cubic strontium fluoride (111) (space group Fm$\bar{3}$m, cubic), 10.1 Å thin film | PBE | theoretical minimum direct band gap: 6.375 eV
ZnBeS$_2$ (11$\bar{2}$0) (space group R3m, rhombohedral), 5.4 Å thin film | GLLB-SC | theoretical minimum direct band gap: 4.357 eV
GaAl2AsSb2 (space group Imm2), (100) surface, 6.4 Å film | PBEsol (remark: doubtful: the gap is so narrow that the bands may be crossed or inverted) | theoretical minimum direct band gap: 0.462 eV
alpha-cristobalite silicon dioxide (001), 5.3 Å thin film | r2SCAN | theoretical minimum direct band gap: 3.866 eV [experiment: bulk SiO2 (P42/mnm): optical gap 8.75 eV (single crystal, 290 K, optical absorption threshold)]
HInO$_2$ (100) (space group Pmn2$_1$, orthorhombic), 16.7 Å thin film | PBE+D4 | theoretical minimum direct band gap: 1.559 eV [experiment: HInO2 (Pmn21): optical gap 3.7 eV (at an unstated temperature, by diffuse reflectance, on a powder)]
ordered SnS$_{0.5}$Se$_{0.5}$ (11$\bar{2}$0) (space group R$\bar{3}$m, rhombohedral), 8.3 Å thin film | HSE06 | theoretical minimum direct band gap: 1.313 eV
antifluorite sodium selenide (110) (space group Fm$\bar{3}$m, cubic), 9.7 Å thin film | HSE06@PBE | theoretical minimum direct band gap: 2.959 eV
CuNbO3 (space group C2/m), (100) surface, 10.2 Å film | rev-vdW-DF2 | theoretical minimum direct band gap: 1.389 eV [experiment: bulk CuNbO3 (Pc): band gap 1.57 eV (powder, diffuse reflectance)]
BP, (110) film, about 10 Å thick | PBE | theoretical minimum direct band gap: 1.513 eV
ordered Mg$_{0.25}$Cd$_{0.25}$Zn$_{0.5}$O (010) (space group Amm2, orthorhombic), 8.0 Å thin film | HSEsol | theoretical minimum direct band gap: 0.646 eV
α-aluminum oxide (space group R$\bar{3}$c, rhombohedral) | PW91 | theoretical minimum direct band gap: 5.901 eV [experiment: band gap 8.86 eV (sapphire, perpendicular orientation)]
γ-P3N5 (space group Imm2) | PBE0@PBE | theoretical minimum direct band gap: 5.587 eV
CdSnO3 (space group C2/m), (100) surface, 11.6 Å film | HSE06@PBE | theoretical minimum direct band gap: 2.164 eV [experiment: bulk CdSnO3 (Pnma): band gap 3.0 eV (powder)]
ordered Sn$_{0.5}$Si$_{0.5}$O$_2$ (010) (space group P2$_1$/c, monoclinic), 4.6 Å thin film | HSE06@PBE | theoretical minimum direct band gap: 3.749 eV
MgZn2O3 (space group P3m1), (11-20) surface, 8.2 Å film | PBE+D3(BJ) | theoretical minimum direct band gap: 1.710 eV [experiment: MgZn2O3 (alloy, P63mc): band gap 3.99 eV (film, optical transmission)]
zinc-blende InAs (space group F-43m), (110) surface, 8.8 Å film | HSE06+D3(BJ) | theoretical minimum direct band gap: 1.395 eV [experiment: bulk InAs (cubic, F-43m): band gap 0.36 eV (300 K)]